Computed values

DFT-PBEsol run on BaTiNb2O8 (space group P-3m1) finished: incompressibility = 71 GPa
DFT-PBEsol run on L11-ordered AuCu finished: incompressibility = 171 GPa [measured: AuCu (alloy, Fm-3m): bulk modulus 163 GPa ((C11+2C12)/3 from measured elastic constants)]